First-principles data

1. Y2ScHf3Ir6 in Immm: r²SCAN+SOC formation energy -0.92 eV per atom
2. Ti4VAl2C3 in R-3m, Cl substituting for C (next to 3 Ti and 3 V), 1 in 12: r²SCAN+D3(BJ)-ATM substitution energy 2.54 eV
3. Cs5H4Br(010) in C2/m, 9.1 Å thick film: HSE06 ionization potential (IP) 3.81 eV
4. Mn2Pd12BiSb in I4/mmm: PBEsol+DMFT largest long-lived d-shell local moment in the paramagnetic state 4.136 Bohr magnetons, largest instantaneous d-shell moment m_inst 4.207 Bohr magnetons
5. Sr2PtH6(110) in Cmce, 5.1 Å thick film: vdW-DF2 E_vac − E_CBM 2.42 eV
6. Rh2CoAl(110) in Fm-3m, 8.3 Å thick film: rMS-RPBEl work function 4.65 eV
7. ScRu3Sn2 in P-3m1, neutral Sn vacancy (site 2 of 3), 36-atom cell: r²SCAN (remark: doubtful) DOS within ~0.4 eV of EF 0.688 states/eV per atom
8. AlB2-type YB2 in P6/mmm: r²SCAN+D3(BJ) DOS within ~0.2 eV of EF 0.286 states/eV per atom, average band velocity magnitude at EF 6.497 10⁵ m/s
9. La4Ni3Sb8 in Fmm2, substitutional Ga on the Sb site (Ga(Sb)) (site 3 of 3), site fraction 1/16: r²SCAN+SOC DOS within ~0.4 eV of EF 0.519 states/eV per atom
10. Sc6Co3AsP2 in C2: r²SCAN+rVV10 atomic volume 16.6 Å³ per atom
11. powellite (CaMoO4), substitutional Ta on the Mo site (Ta(Mo)), site fraction 1/8: r²SCAN calculated max. energy gap near EF 3.519 eV, calculated highest occupied to lowest unoccupied eigenvalue gap 0.000 eV [measured: undoped CaMoO4 (tetragonal scheelite, I41/a): band gap = 3.79 eV (powder, UV-vis diffuse reflectance)]
12. Rh2AlGa in P21: r²SCAN atomic volume 13.9 Å³ per atom
13. rutile CrO2(100), 8.8 Å thick film: r²SCAN DOS within ~0.2 eV of EF 0.334 states/eV per atom, electron spin polarization in an energy window around EF 100 %, highest spin moment of any atom 2.382 Bohr magnetons
14. Rb2Na2ThO4 in C2/m, neutral O vacancy (V(O)) (3-fold site), supercell of 27 atoms: r²SCAN avg. 1NN radial relaxation around the defect (+ outward, − inward) 0.081 Å, maximum displacement of a host atom from its unrelaxed position 0.132 Å
15. Hf3Fe2Ni in P4/mmm, Pt substituting for Ni, 1 in 4: r²SCAN substitution energy -1.25 eV
16. CaPb2SnTe2S2 in P2/m: mBEEF (remark: doubtful: the cell and its end members may not have kept one structure) mixing energy relative to CaPb2SnTe4 and CaPb2SnS4 in the P2/m structure 65.37 meV per atom